DFT results

According to QSGW with the vertex, chalcopyrite cadmium germanium phosphide (at the r2SCAN geometry) has a calculated band-gap energy of 1.68 eV. Measurements on it find a band gap of 1.8 eV.